Simulation summary

formula; space group; functional; V/N [Å³/atom]; expt.
hexagonal Zr3Ti2In3; No. 193; r2SCAN; 21.3; -
orthorhombic CrRu; No. 65; r2SCAN; 13.0; -
triclinic C10H10O2; No. 2; r2SCAN+rVV10; 9.0; volume = 9.74 Å³/atom (293 K, diffraction)
rhombohedral LuZn3GaO6; No. 160; r2SCAN; 11.9; -